DFT results

Compound, Space group, Case, expt., Theory, Remark, Result
Al2Ag5Y, "I4/mmm, tetragonal", -, -, GGA-PBEsol, -, cell volume per atom 17.7 Å³ per atom
IrW4MoTa6, "Imm2, orthorhombic", -, -, HSE, -, calculated energy band gap 0.00 eV
NbTiBa2O6, "P4/mmm, tetragonal", -, -, PBEsol+DMFT, -, largest persistent d-electron local moment in the paramagnet 0.218 μ_B; highest instantaneous on-site magnetic moment of the d electrons 1.449 μ_B; mass enhancement factor 1.243
Sn2Zr, "I41/amd, tetragonal", -, -, MS-PBEl, -, D(E) averaged from about 0.4 eV below to about 0.4 eV above E_F 0.416 states/eV per atom
In2Al3AsSb4, R3m, -, -, r²SCAN, -, modulus of rigidity (Hill average) 29.27 GPa; E_Hill 74.19 GPa; C11 97.35 GPa; C12 33.36 GPa; C13 27.99 GPa
TiNaSe4, "P21/c, monoclinic", +1% (010) biaxial strain, unstrained TiNaSe4 (P21/c): volume = 23.86 Å³/atom (diffraction), r²SCAN, -, cell volume per atom 25.1 Å³ per atom
C2H3AgClN, "P21/m, monoclinic", -, -, r2SCAN+D3(BJ), -, cell volume per atom 13.0 Å³ per atom
SrCa3O12, C2, -, -, optB88-vdW, -, electron effective mass m* 1.51 m_e
Tl4HClBr2, "P2/m, monoclinic", -, -, r²SCAN, -, lowest optical-branch frequency at the BZ center (negative for an imaginary mode) -144.4 1/cm
BiSr2RbO5, "Immm, orthorhombic", -, -, SevenNet-l3i5 (machine-learned potential), -, modulus of rigidity (Hill average) 39.09 GPa; E_Hill 99.56 GPa; Poisson's ratio (Hill) 0.274; polycrystalline longitudinal sound velocity 4.714 km/s; transverse wave speed c_T in a polycrystalline solid 2.632 km/s; Debye temperature Θ_D from the average sound velocity 333.1 K
ScTaO4 (scandium tantalate), "Cmmm, orthorhombic", uniaxial strain ε = -2% along [010], -, rSCAN, -, "E(ε) − E(0) 5.186 meV/atom; uniaxial stress (+ tensile, − compressive) -6.689 GPa"
VNbAl2O8, "Pmma, orthorhombic", "(001) biaxial strain, ε_∥ = +2.4%, ε_⊥ = 0", -, PET-MAD-S 1.6 (machine-learned potential), -, E(ε) − E(0) 16.06 meV/atom; mean in-plane stress σ_∥ (positive = tensile) 8.878 GPa
Pd2InPb3, Fmm2, -, -, GGA-PBEsol, -, cell volume per atom 22.1 Å³ per atom
CdCu2SiO2Te2, "C2, monoclinic", -, -, r²SCAN, -, ρ 5.923 g/cm^3; mean nearest-neighbour distance 2.010 angstrom; a-axis lattice constant 12.49 angstrom; lattice constant b 5.972 angstrom; cell length c 4.461 angstrom; interaxial angle β in the conventional cell 110.8 deg
SnGaIr2Fe4, "P-4m2, tetragonal", -, -, vdW-DF-cx, -, magnetization M 1.29 μB/atom
MgSn3O4, "Amm2, orthorhombic", -, -, DD-r2SCANH, -, calculated energy band gap 1.93 eV
Cd6SSe4Te, "P3m1, trigonal", -, -, Stillinger-Weber (force field), -, bulk modulus 52 GPa
RhCo3Ni2Ga6, I4/mmm, on the lattice of RhCo3Ni2Al6, -, HSE, -, D(E) averaged from about 0.4 eV below to about 0.4 eV above E_F 0.210 states/eV per atom; spin polarization near the Fermi level 3.76 %
CoC6N6H3, P-31m, -, -, PBEsol+DMFT, -, largest persistent d-electron local moment in the paramagnet 0.032 μ_B; highest instantaneous on-site magnetic moment of the d electrons 1.260 μ_B
Sc3CoIn2, P4/mmm, at 5 GPa, -, GGA-PBEsol, -, a-axis lattice constant 3.099 angstrom; cell length c 11.45 angstrom; ρ 6.392 g/cm^3; mean nearest-neighbour distance 2.838 angstrom; shortest center-to-vertex distance in the In coordination polyhedron 3.027 angstrom; longest center-to-vertex distance in the In coordination polyhedron 3.099 angstrom
Co2Ta2SiGe, "Pm, monoclinic", keeping the Ta2Pt2SiGe lattice, -, r2SCAN+rVV10, -, D(E) averaged from about 0.2 eV below to about 0.2 eV above E_F 0.756 states/eV per atom
Au2HgMg3, "P4/mmm, tetragonal", -, -, r²SCAN, -, cell volume per atom 18.4 Å³ per atom
Ba2SrFeO6, Fm-3m, -, -, GGA-PBEsol, -, magnetization M 0.40 μB/atom
In3Au3Ni3Cu, "P3m1, trigonal", -, -, SevenNet-l3i5 (machine-learned potential), -, lowest optical-branch frequency at the BZ center (negative for an imaginary mode) 37.56 1/cm
In2Cu4AgNi5, "Cm, monoclinic", -, -, r²SCAN, -, mean In-site bond distance (CN = 14) 2.733 angstrom
Rh3Ni2Cu, P3m1, -, -, LDA (VWN), -, D(E) averaged from about 0.2 eV below to about 0.2 eV above E_F 1.596 states/eV per atom; spin polarization near the Fermi level -11.84 %; max. atomic spin moment m_s 0.651 μ_B
Ni4ZrHf, "F-43m, cubic", -, -, HSE12s+SOC, -, calculated energy band gap 0.00 eV
Nb3Ta4, "I4/mmm, tetragonal", -, -, GGA-PBEsol, -, D(E) averaged from about 0.2 eV below to about 0.2 eV above E_F 1.444 states/eV per atom
AgAu2Sb, "P4/mmm, tetragonal", -, -, GGA-PBEsol, without LO-TO splitting, highest Γ-point phonon frequency 148 1/cm
cubic calcium metasilicate perovskite, -, -1.5% (001) biaxial strain, -, r2SCANh, -, calculated smallest valence-to-conduction band gap at the same k-point 7.195 eV; E(ε) − E(0) 6.042 meV/atom; mean in-plane stress σ_∥ (positive = tensile) -6.888 GPa
CuCa3N2O, "P4/mmm, tetragonal", uniaxial strain ε = +3% along [001], -, LDA, -, "D(E) averaged from about 0.2 eV below to about 0.2 eV above E_F 0.497 states/eV per atom; E(ε) − E(0) 8.858 meV/atom; uniaxial stress (+ tensile, − compressive) 6.338 GPa"
CuSi2, "Fm-3m, cubic", -, -, r²SCAN, -, ρ 4.495 g/cm^3; mean nearest-neighbour distance 2.431 angstrom; a-axis lattice constant 5.613 angstrom; mean Cu-site bond distance (CN = 8) 2.431 angstrom